First-principles data

## Sc5SbAs4 (Immm, no. 71)
AM05 results
calculated energy gap: 0.00 eV

## Al2InScN4 (P2/m, no. 10)
DD-r²SCANH results
calculated energy gap: 3.21 eV

## Al2Y (P63/mmc, no. 194)
GGA-PBEsol results
calculated energy gap: 0.00 eV
experiment: Al2Y (Fd-3m): band gap = 0 eV (a metal, no gap)

## ZrYP (Fmmm, no. 69)
HSE results
calculated energy gap: 0.00 eV

## RhNb (P2/m, no. 10), under an applied pressure of 3 GPa
r²SCAN results
calculated energy gap: 0.00 eV
experiment: RhNb (phase not stated) at ambient pressure: band gap = 0 eV (a metal, no gap)

## AgYBaS3 (Cmcm, no. 63)
SCAN+rVV10 results
calculated energy gap: 1.98 eV

## CdMgSSe (P3m1, no. 156), (0001) in-plane biaxial strain of +3%, no out-of-plane cell relaxation
evGW0@r²SCAN results
calculated energy gap: 2.53 eV

## MgAl2Se4 (I-42m), -1.5% biaxial strain in the (001) plane
QSGW results
calculated energy gap: 4.08 eV

## L12 TiIr3 (Pm-3m)
mBEEF results
calculated energy gap: 0.00 eV

## Pt3PdCo4 (I4/mmm, no. 139)
PBEsol+DMFT results
calculated energy gap: 0.00 eV

## SrRaBr4 (R-3m, no. 166), (0001) in-plane biaxial strain of +3%, no out-of-plane cell relaxation
HSE results
calculated energy gap: 5.06 eV

## CdMg2P2 (P3m1, no. 156)
TASK results
calculated energy gap: 2.08 eV

## inverse perovskite InLa3N
HSEsol results
calculated energy gap: 0.00 eV

## InCsCl2 (R-3m, no. 166)
M06-SX results
calculated energy gap: 3.59 eV

## Pd4Pt (Fmmm)
AM05 results
calculated energy gap: 0.00 eV

## GaLiSeS (I212121, no. 24), (001) in-plane biaxial strain of -1.5%
HSE results
calculated energy gap: 3.70 eV